Simulation summary

Task: estimate the PET-OMAD-S (machine-learned potential) result for Ba₄As₂HBr (space group R3̄m).
Answer: K0 23 GPa

Task: estimate the DFT (PBEsol) result for WC-type VN (space group P-6m2).
Answer: K0 363 GPa
In the lab, VN (Fm-3m) shows a bulk modulus of 267.7 GPa (film, from elastic constants measured by line-focus acoustic microscopy).

Q: What does DFT (PBEsol) give for In₃P₂Sb (space group Imm2)?
A: The K0 is 57 GPa.

Q: What does N12 give for MgHg₂Se₂Te (space group Imm2)?
A: The K0 is 42 GPa.

Task: estimate the HSE06 hybrid DFT result for VPd₂Cu (space group P4/mmm).
Answer: K0 177 GPa

Task: estimate the DFT (PBEsol) result for LuGeTe (space group P4/nmm).
Answer: K0 69 GPa

Q: What does MACE-MPA-0 (machine-learned potential) give for Ba₃CaAg₄Sn₄ (space group C2)?
A: The K0 is 33 GPa.

Q: What does PET-MAD-S 1.6 (machine-learned potential) give for NbPt₂ (space group I4/mmm)?
A: The K0 is 212 GPa.

Task: estimate the HSE06 hybrid DFT result for BaMgAu₂In₂ (space group P3̄m1).
Answer: K0 53 GPa

Task: estimate the DFT (PBEsol) result for CrAu3 (space group Pm-3m).
Answer: K0 157 GPa

Task: estimate the PET-OMAD-S (machine-learned potential) result for Ag₃SbS₂TeSe (space group P1).
Answer: K0 34 GPa

Q: What does PET-MAD-S 1.6 (machine-learned potential) give for MgZn4Se3Te2 (space group R3m)?
A: The K0 is 50 GPa.

Task: estimate the rVV10 result for Hf₃SSe₂Te₃ (space group P3m1).
Answer: K0 32 GPa

Q: What does MACE-MPA-0 (machine-learned potential) give for WPd4 (space group I4/m)?
A: The K0 is 213 GPa.

Q: What does DFT (PBEsol) give for GaNbO4 (space group P2/c)?
A: The K0 is 204 GPa.

Task: estimate the DFT (PBEsol) result for TiZr₄ (space group I4/m).
Answer: K0 98 GPa

Task: estimate the PET-MAD-S 1.6 (machine-learned potential) result for Sr2Mg4Pt2SnPb (space group Amm2).
Answer: K0 53 GPa

Task: estimate the PET-OMAD-S (machine-learned potential) result for YGe3 (space group Pm-3m).
Answer: K0 80 GPa

Task: estimate the SevenNet-0+D3(BJ) (machine-learned potential) result for Hf2GeS4Se2 (space group Cm).
Answer: K0 34 GPa

Task: estimate the rVV10 result for MnTeF (space group P3m1) (remark: not the ground state).
Answer: K0 35 GPa

Q: What does DFT (PBEsol) give for AuInSn (space group F4̄3m)?
A: The K0 is 75 GPa.

Q: What does SevenNet-0+D3(BJ) (machine-learned potential) give for BaHfSb2O8 (space group C2/m)?
A: The K0 is 39 GPa.

Q: What does DFT (PBEsol) give for BaSrAgBi (space group F4̄3m)?
A: The K0 is 33 GPa.

Task: estimate the PET-OMat-S (machine-learned potential) result for CdHgZn₂S₄ (space group I4̄2m).
Answer: K0 59 GPa

Q: What does SevenNet-0 (machine-learned potential) give for TaTiCN (space group P6̄m2)?
A: The K0 is 249 GPa.

Q: What does PET-OMAD-S (machine-learned potential) give for Cd₄TeSe₃ (space group P4̄3m)?
A: The K0 is 48 GPa.

Task: estimate the DFT (PBEsol) result for MgScTi (space group P3m1).
Answer: K0 62 GPa

Task: estimate the DFT (PBEsol) result for Pt₅Cd (space group P4/mmm).
Answer: K0 240 GPa

Task: estimate the rVV10+U result for ErPtP (space group F-43m).
Answer: K0 107 GPa

Q: What does PET-MAD-S 1.6 (machine-learned potential) give for CdHg₃Se₂STe (space group Cm)?
A: The K0 is 46 GPa.

Task: estimate the PET-OMat-S (machine-learned potential) result for GeSi4C5 (space group Imm2).
Answer: K0 197 GPa

Task: estimate the PET-OMat-S (machine-learned potential) result for Mo₂PtRh (space group Cmmm).
Answer: K0 265 GPa